Simulation summary

MoWO<sub>2</sub>S<sub>2</sub> in P-6m2, No. 187, at 2 GPa; PBE; density of states within about 0.2 eV of the Fermi energy: 0.113 states/eV per atom
WC-type VN in P-6m2, No. 187; PBEsol (remark: doubtful); density of states within about 0.2 eV of the Fermi energy: 0.153 states/eV per atom
NiCo<sub>3</sub>Fe<sub>2</sub> in P3m1, No. 156, (11-20) plane strained biaxially by +1.5%; PBE; density of states within about 0.2 eV of the Fermi energy: 1.106 states/eV per atom; spin polarization P close to the Fermi level: -67.15 %; largest atomic spin magnetic moment: 2.553 μB; strain energy: 3.867 meV atom⁻¹; average in-plane normal stress (+ tensile, − compressive): 4.440 GPa
W3Ag in P2/m, +1% biaxial strain in the (010) plane; PBE; density of states within about 0.2 eV of the Fermi energy: 0.716 states/eV per atom; strain energy: 3.917 meV atom⁻¹; average in-plane normal stress (+ tensile, − compressive): 3.749 GPa
Ru<sub>3</sub>Ta<sub>3</sub>Nb<sub>2</sub> in R-3m, No. 166, at 12 GPa; PBE; density of states within about 0.2 eV of the Fermi energy: 0.979 states/eV per atom
hcp Li in P63/mmc, +2% uniaxial strain along [11-20], other dimensions held; optB88-vdW; density of states within about 0.2 eV of the Fermi energy: 0.489 states/eV per atom; avg. Fermi velocity v<sub>F</sub>: 7.646 10⁵ m/s; strain energy: 0.622 meV atom⁻¹; uniaxial stress (+ tensile, − compressive): 0.400 GPa
RuCoNiSi6 in P3m1, -2.25% uniaxial strain along [0001], other dimensions held; vdW-DF-C09; density of states within about 0.2 eV of the Fermi energy: 0.355 states/eV per atom
W<sub>3</sub>GeSi<sub>5</sub> in Imm2, No. 44, (001) plane strained biaxially by +0.8%; PBE (remark: doubtful); density of states within about 0.2 eV of the Fermi energy: 0.106 states/eV per atom
TiZrSi<sub>4</sub> in F222, No. 22, ε_[010] = -0.8%, uniaxial; PBEsol; density of states within about 0.2 eV of the Fermi energy: 0.358 states/eV per atom
FeCo<sub>3</sub> in Pm-3m, No. 221; optB88-vdW; density of states within about 0.2 eV of the Fermi energy: 1.082 states/eV per atom; spin polarization P close to the Fermi level: -64.52 %; largest atomic spin magnetic moment: 2.610 μB
AuCoVY in Amm2, No. 38, at 10 GPa; rSCAN; density of states within about 0.2 eV of the Fermi energy: 0.613 states/eV per atom; avg. Fermi velocity v<sub>F</sub>: 2.460 10⁵ m/s
GaCd<sub>3</sub>N in Pm-3m, No. 221, same cell size and shape as Zn<sub>3</sub>GaN; PBE; density of states within about 0.2 eV of the Fermi energy: 0.408 states/eV per atom
CsCl-type ZnAu; rVV10; density of states within about 0.2 eV of the Fermi energy: 0.243 states/eV per atom; avg. Fermi velocity v<sub>F</sub>: 14.81 10⁵ m/s; isotropic shear modulus μ (Hill approximation): 16.40 GPa; polycrystalline Young's modulus (Hill): 46.88 GPa; elastic stiffness c11: 115.6 GPa; elastic stiffness c12: 108.2 GPa; vs experimental value: C11 = 141.8 GPa (single crystal, ultrasonic pulse echo), C12 = 133.9 GPa (single crystal, experiment)
Cu<sub>2</sub>AgCo in P4/mmm, No. 123, at 2.5 GPa; LDA; density of states within about 0.2 eV of the Fermi energy: 0.874 states/eV per atom; spin polarization P close to the Fermi level: -68.63 %; largest atomic spin magnetic moment: 1.384 μB
Mg2YCSb in P4/mmm; r2SCAN; density of states within about 0.2 eV of the Fermi energy: 0.095 states/eV per atom
VRh3 in Pm-3m, +0.8% uniaxial strain along [001]; PBE; density of states within about 0.2 eV of the Fermi energy: 0.602 states/eV per atom; avg. Fermi velocity v<sub>F</sub>: 4.796 10⁵ m/s
SnPt2Se6 in P-3m1, +3% uniaxial strain along [0001]; LDA; density of states within about 0.2 eV of the Fermi energy: 0.164 states/eV per atom
Sn<sub>2</sub>CdPb<sub>2</sub>Te<sub>5</sub> in P4mm, No. 99; r2SCAN (remark: doubtful); density of states within about 0.2 eV of the Fermi energy: 0.259 states/eV per atom
SnIn<sub>6</sub> in C2/m, No. 12, (001) plane strained biaxially by +1.5%; PBEsol (remark: doubtful: the k-mesh, or the interpolation on it, may be too coarse); density of states within about 0.2 eV of the Fermi energy: 0.447 states/eV per atom
WTa<sub>5</sub>N<sub>3</sub> in Cm, No. 8, (100) plane strained biaxially by -3%, remaining dimensions unchanged; PBE; density of states within about 0.2 eV of the Fermi energy: 0.417 states/eV per atom; strain energy: 57.47 meV atom⁻¹; average in-plane normal stress (+ tensile, − compressive): -24.18 GPa
Co<sub>3</sub>Pd in P-6m2, No. 187; PBE; density of states within about 0.2 eV of the Fermi energy: 1.030 states/eV per atom; avg. Fermi velocity v<sub>F</sub>: 2.877 10⁵ m/s; spin polarization P close to the Fermi level: -70.26 %; largest atomic spin magnetic moment: 1.798 μB; orientationally averaged unscreened plasma frequency: 5.828 eV; Drude plasma frequency for light polarized in the basal plane: 6.069 eV
Ga<sub>5</sub>Co<sub>2</sub>Ru<sub>3</sub> in R-3m, No. 166, (0001) plane strained biaxially by +3%; PBEsol (remark: doubtful); density of states within about 0.2 eV of the Fermi energy: 0.658 states/eV per atom
NbFeBa<sub>2</sub>O<sub>6</sub> in P4/mmm, No. 123, shear strain of +1.2% between the [100] and [001] directions; PBE; density of states within about 0.2 eV of the Fermi energy: 0.248 states/eV per atom; spin polarization P close to the Fermi level: -49.62 %; largest atomic spin magnetic moment: 3.537 μB; strain energy: 0.527 meV atom⁻¹; τ<sub>shear</sub>: 1.023 GPa
VMoS2Se2, sheet; WC; density of states within about 0.2 eV of the Fermi energy: 0.474 states/eV per atom